Simulation summary

crystal & space group & functional & result & measured \\
\hline
rhombohedral Mg$_5$S$_3$SeTe & R3m, No. 160 & r2SCAN+D3(BJ)-ATM & mean atomic volume 25.1 Å³/atom & - \\
monoclinic HfSnSe$_2$Te$_2$ & C2/m, No. 12 & rev-vdW-DF2 & mean atomic volume 30.1 Å³/atom & - \\
triclinic osmium aluminum indium oxide Os$_2$AlInO$_8$ & P$\bar{1}$, No. 2 & PBEsol & B$_0$ 227 GPa & - \\
B2 PdCu & - & LDA & mean atomic volume 12.6 Å³/atom & volume 13.34 Å³/atom (diffraction) \\